Computed values

* FePS3 (C2/m): optB88-vdW (remark: without LO-TO splitting) highest-frequency Γ mode without LO–TO splitting 516 cm^-1; vs expt.: highest zone-centre phonon 580 cm⁻¹ (at room temperature, by Raman scattering, on a single crystal)
* Ag2WO4 (Pnn2): revTPSS (remark: without LO-TO splitting) highest-frequency Γ mode without LO–TO splitting 855 cm^-1; vs expt.: Ag2WO4 (Fd-3m): highest zone-centre phonon 912 cm⁻¹ (powder, micro-Raman)